Simulation summary

According to PBE, PbCdSSe (space group P3m1) (-1% uniaxial strain along [11-20]) has a calculated energy gap of 0.6 eV.
According to PBE, orthorhombic BaCaTi₂O₆ (space group Amm2, orthorhombic) has a calculated energy gap of 2.3 eV.
According to PBE, tetragonal Ti₂GaAl (space group P4/mmm, tetragonal) has an atomic volume of 16 Å^3/atom.
At the mBJ level, rutile titania (external pressure of 4.5 GPa) shows a calculated energy gap of 2.7 eV. In experiments on TiO2 (rutile, P42/mnm) at ambient pressure, the band gap is 3.0 eV.
According to r2SCAN, tetragonal LaPd₂As₂ (space group I4/mmm, tetragonal) ((001) plane strained biaxially by +4.5%) has a lattice strain Δd/d0 of the (001) planes of -5.071 %.
At the PBEsol level, orthorhombic Co₃Cu₃Sn₂ (space group Pmm2, orthorhombic) ([100] axis strained uniaxially by -1.2%) shows an a-axis length of 4.188 Å, a cell length b of 5.332 Å, a lattice constant c of 4.618 Å, a ρ of 9.740 g/cc, an average nearest-neighbor distance ⟨dNN⟩ of 2.533 Å and a shortest center-to-vertex distance in the Cu coordination polyhedron of 2.470 Å.
According to PET-OMAD-S (machine-learned potential), delta-tungsten mononitride has an atomic volume of 10 Å^3/atom. In experiments on it, the volume is 10.23 Å³/atom (diffraction).
At the PBE level, diamond cubic elemental tin shows an atomic volume of 37 Å^3/atom. When it is measured, the volume is 34.19 Å³/atom (diffraction).